Simulation summary

formula; symmetry; functional; remark; calculated energy gap [eV]; lab value
tetragonal Ga2 Mg1 N4 Si1; No. 121; hybrid DFT (HSE06); -; 4.19; -
orthorhombic Co1 I1 Se1; No. 59; hybrid DFT (HSE06); -; 0.39; -
rhombohedral B2 O6 Sc1 Y1; No. 148; hybrid DFT (HSE06); -; 6.65; -
SrSnO2; Pmmn; hybrid DFT (HSE06); -; 1.79; -
monoclinic Ag1 In1 O8 W2; No. 13; hybrid DFT (HSE06); -; 3.84; Ag1 In1 O8 W2 (P2/c): band gap = 3.12 eV (nanostructure, UV-vis diffuse reflectance)
orthorhombic Ga2 S4 Sr1; No. 66; DD-RSH-CAM with spin-orbit coupling; -; 4.70; Ga2 S4 Sr1 (orthorhombic, Fddd): band gap = 4.4 eV
monoclinic Ge1 O5 Sr1 Ti1; No. 14; DFT (r2SCAN); -; 3.37; -
Ho2Te3; Fddd; hybrid DFT (HSE06); 4f levels left out; 1.19; -
monoclinic As4 O12 Rb1 Y1; No. 15; hybrid DFT (HSE06); -; 5.23; -
rhombohedral Rh1 S6 Ti3; No. 148; DFT (r2SCAN); -; 0.00; -
monoclinic Br2 Pb2 Te1; No. 12; HSEsol; -; 1.87; -
tetragonal Ba2 Fe3 O8 Y1; No. 123; r2SCAN+U; -; 1.48; -
tetragonal Ag1 Ga1 Se4 Zn2; No. 121; hybrid DFT (HSE06); -; 1.77; -
tetragonal Ba5 Bi3 F1; No. 140; hybrid DFT (HSE06); -; 1.00; -
tetragonal Ho2 O2 Pb1; No. 139; hybrid DFT (HSE06); 4f levels left out; 0.00; -
rhombohedral Ag3 Tb1 Te3; No. 148; hybrid DFT (HSE06); 4f levels left out; 1.74; -